First-principles data

## NaNbO3 [R3c]
QSGW results
theoretical band gap: 5.77 eV
measured: NaNbO3 (Pbcm): band gap 3.78 eV (295 K, spectroscopic ellipsometry)

## Hg2TaNbO6 [P1]
HSE results
heat of formation: -2.08 eV/atom

## InGa5S8 [Cc], temperature: 300
Boltzmann equation in r2SCAN+rVV10 results
isotropically averaged lattice contribution to the thermal conductivity at 300 K (vdW-corrected r2SCAN): 0.81 W/(m·K)
lattice thermal conductivity along the least conductive direction at 300 K (BTE, r2SCAN): 0.66 W/(m·K)
highest-to-lowest directional ratio of lattice thermal conductivity κ_l at 300 K obtained by solving the BTE with r2SCAN force constants: 1.43
average phonon broadening relative to mode frequency at 300 K from the BTE with the r2SCAN functional: 2.80 %
coherence fraction κ_C/(κ_P + κ_C) at 300 K from r2SCAN BTE calculations: 25.00 %

## (01-11) SnBi2Sb2 surface [P-3m1]
r²SCAN results
surface energy: 0.34 J/m^2